Within MACE-MPA-0 (machine-learned potential), TiO2 (Pnma) (remark: doubtful) is found to have a volume of 17.3 Å³/atom. In the lab, TiO2 (P42/mnm) shows a volume of 10.39 Å³/atom (300 K, diffraction).
Within r2SCAN+rVV10, a neutral As monovacancy (VAs) (site 2 of 2) in As$_3$In$_5$S$_3$ (Pm, monoclinic) (33-atom supercell, elemental reference states) is found to have a formation energy of 2.67 eV.
Within hybrid DFT (HSE06), the Al$_2$GaN$_3$ (10$\bar{1}$0) surface (P31m, trigonal) (4.7 Å thick film) is found to have a calculated minimum direct energy gap of 2.911 eV. Measurements on Al2GaN3 (alloy, P63mc) find a band gap of 4.87 eV (film, optical transmittance and reflectance).
Within mBEEF, the (110) surface of Sr2MgAg (P4/mmm) (11.1 Å film) (remark: doubtful: it includes the strain energy of another functional's geometry) is found to have a surface energy γ of 0.43 J m⁻².
Within DFT (r2SCAN), B substituting for Ge in HgGeSb2 (I-42d) (12.5% B) is found to have a lattice parameter a of 6.325 Å, a length of lattice vector c of 12.22 Å, an average bond length at the dopant site (4 nearest neighbors) of 2.336 Å and a relative change in mean atomic volume of -3.101 %.
Within DFT (r2SCAN), the MnO$_6$SrTe (11$\bar{2}$0) surface (P312, trigonal) (10.2 Å thick film) is found to have a calculated energy band gap of 1.33 eV.
AsB$_4$P$_3$ (I$\bar{4}$2m, tetragonal) was studied in hybrid DFT (HSE06), where its lattice parameter a equals 4.580 Å, its length of lattice vector c equals 9.157 Å, its calculated density equals 3.649 g/cm3, its mean distance to the closest neighbouring atom equals 1.968 Å and its mean interatomic distance between arsenic and its 4 nearest neighbouring atoms equals 2.048 Å.
Neutral interstitial Sn (Sn$_{\mathrm{i}}$) in S$_6$SnZr$_2$ (P$\bar{3}$m1, trigonal) (36-atom supercell, elemental reference states) was studied in r2SCAN+rVV10+SOC, where its formation energy equals 1.15 eV.
the RuW$_8$ (1 0 0) surface (I4/mmm, tetragonal) (9.4 Å thick film) was studied in PET-MAD-S 1.6 (machine-learned potential), where its surface energy γ equals 4.49 J m⁻².
the L12 Co$_3$Pd (1 1 1) surface (6.2 Å thick film) was studied in DFT (r2SCAN), where its electron work function equals 4.89 eV.
Within hybrid DFT (HSE06), the Mg$_5$Ni (1 1 0) surface (P4/mmm, tetragonal) (4.4 Å thick film) is found to have an electron work function of 3.37 eV.
Ni substituting for In in YInO3 (P63cm) (1 in 6) was studied in hybrid DFT (HSE06) (remark: doubtful), where its calculated largest spacing between adjacent energy levels near the Fermi level equals 2.336 eV. In experiments on undoped YInO3 (P63cm), the band gap is 3.8 eV (powder, diffuse reflectance edge).